{"compound": "Co₂Ga₅Ru₃", "space_group": "R3̄m, rhombohedral", "system": "+3% biaxial strain in the (0001) plane", "method": "DFT (LDA)", "remark": "doubtful", "mean density of states in a window of roughly ±0.2 eV centred on EF [states/eV per atom]": 0.663}
{"compound": "trigonal Se", "space_group": "P3221", "method": "PBE+D3(BJ)", "effective mass of electrons [m0]": 0.10}
{"compound": "AlBiO₃", "space_group": "P6₃/mmc, hexagonal", "system": "on the lattice of InAlO3", "method": "PBEsol+D3(BJ)", "theoretical bandgap [eV]": 1.33}
{"compound": "Ba₂O₆PSb", "space_group": "Fm3̄m, cubic", "method": "DFT-PBE", "mean atomic volume [Å3/atom]": 13.5}
{"compound": "Ga2PSb", "space_group": "P3m1", "method": "DFT-r2SCAN", "remark": "doubtful: it includes the strain energy of another functional's geometry", "formation energy per atom [eV/atom]": -0.28}
{"compound": "GeP₂Zn", "space_group": "Pna2₁, orthorhombic", "method": "DFT-PBE", "density [g/cm^3]": 4.034, "mean NN distance [Å]": 2.358, "unit-cell parameter a [Å]": 6.666, "lattice parameter b [Å]": 7.755, "c lattice constant [Å]": 6.369, "average nearest-neighbor distance at the 4-coordinate P site [Å]": 2.374, "lab value": "GeP2Zn (chalcopyrite, I-42d): density = 4.17 g/cm³"}
{"compound": "Ni2Ge", "space_group": "Pnma", "system": "-3% biaxial strain in the (100) plane", "method": "WC", "mean density of states in a window of roughly ±0.4 eV centred on EF [states/eV per atom]": 0.432, "E(ε) − E(0) [meV per atom]": 19.68, "direction-averaged in-plane stress σip (positive for tension) [GPa]": -8.307}
{"compound": "InN₄Sc₂Y", "space_group": "I4̄m2, tetragonal", "method": "PET-OMat-S (machine-learned potential)", "Voigt–Reuss–Hill shear modulus [GPa]": 112.3, "VRH Young's modulus [GPa]": 275.0, "single-crystal elastic constant C11 [GPa]": 293.5, "single-crystal elastic constant C12 [GPa]": 96.52, "single-crystal elastic constant C13 [GPa]": 104.6, "single-crystal elastic constant C33 [GPa]": 298.0}
{"compound": "AlN", "space_group": "Fm3̄m, cubic", "method": "PET-MAD-S 1.6 (machine-learned potential)", "Voigt–Reuss–Hill shear modulus [GPa]": 202.0, "VRH Young's modulus [GPa]": 468.8, "single-crystal elastic constant C11 [GPa]": 388.4, "single-crystal elastic constant C12 [GPa]": 150.7, "single-crystal elastic constant C44 [GPa]": 288.3, "lab value": "AlN (P63mc): shear modulus = 130 GPa; AlN (hexagonal, P63mc): Young's modulus = 310 GPa"}
{"compound": "BiEu₃P", "space_group": "P6̄m2, hexagonal", "method": "PET-OMat-S (machine-learned potential)", "single-crystal elastic constant C44 [GPa]": 9.05}
{"compound": "Ge₂SbScTe₅", "space_group": "P3m1, trigonal", "system": "-1.5% biaxial strain in the (0001) plane", "method": "DFT-PBE", "effective mass of electrons [m0]": 0.55}
{"compound": "O₈Si₃Ti", "space_group": "P3, trigonal", "method": "TPSS", "theoretical bandgap [eV]": 4.44}
{"compound": "TlSe-type InS₂Tl", "space_group": "I4/mcm, tetragonal", "system": "+1.5% shear strain between [001] and [100]", "method": "DFT-PBEsol", "remark": "without LO-TO splitting", "maximum zone-center phonon frequency (no LO-TO splitting) [cm^-1]": 330}
{"compound": "CuO₂Zn", "space_group": "P4mm, tetragonal", "method": "DFT-r2SCAN", "remark": "doubtful", "mean density of states in a window of roughly ±0.2 eV centred on EF [states/eV per atom]": 0.218}
{"compound": "TaNbP2", "space_group": "Pmm2", "system": "-1.5% biaxial strain in the (010) plane", "method": "DFT-PBEsol", "mean atomic volume [Å3/atom]": 15.2}
{"compound": "ReS₂Se₂Sn", "space_group": "P3m1, trigonal", "method": "rev-vdW-DF2", "mean atomic volume [Å3/atom]": 21.8}
{"compound": "InOF", "space_group": "Fddd", "system": "+2.25% shear strain between [100] and [010]", "method": "PET-OMat-S (machine-learned potential)", "minimum optical phonon frequency ω_min at the Γ point (imaginary modes negative) [cm^-1]": -27.59}
{"compound": "CdMnSm₄", "space_group": "F4̄3m, cubic", "method": "DFT-PBE", "unit-cell parameter a [Å]": 13.88}
{"compound": "Ta2Co", "space_group": "I4/mcm", "system": "+2% biaxial strain in the (001) plane", "method": "PW91", "theoretical bandgap [eV]": 0.00, "lab value": "unstrained Ta2Co (C16, I4/mcm): band gap = 0 eV (a metal, no gap)"}
{"compound": "Al₂Co₂NiPt", "space_group": "P4̄m2, tetragonal", "method": "SevenNet-0 (machine-learned potential)", "remark": "doubtful: it relaxed to a cell whose proportions differ from the given one's by over 8%", "mean atomic volume [Å3/atom]": 15.6}
{"compound": "CsO₆Ti₂Y", "space_group": "P4/mmm, tetragonal", "system": "at 2.5 GPa", "method": "DFT-PBE", "theoretical bandgap [eV]": 1.53}
{"compound": "LiPbPd₂", "space_group": "Fm3̄m, cubic", "system": "on the lattice of LiPd2Ge", "method": "DFT-r2SCAN", "mean NN distance [Å]": 2.610, "average nearest-neighbor distance at the 8-coordinate Pb site [Å]": 2.610}
{"compound": "O₆V₂Zn", "space_group": "C2, monoclinic", "system": "+1.6% biaxial strain in the (001) plane", "method": "PBE0", "remark": "doubtful: this method may have relaxed the cell to another structure than the given one", "theoretical direct band gap [eV]": 4.842, "lab value": "unstrained O6V2Zn (C2/m): smallest direct gap = 2.6 eV (powder, diffuse reflectance)"}
{"compound": "rutile GeO2", "space_group": "P42/mnm", "system": "+6.75% shear strain between [100] and [001]", "method": "rigid-ion Morse (force field)", "minimum optical phonon frequency ω_min at the Γ point (imaginary modes negative) [cm^-1]": 195.2}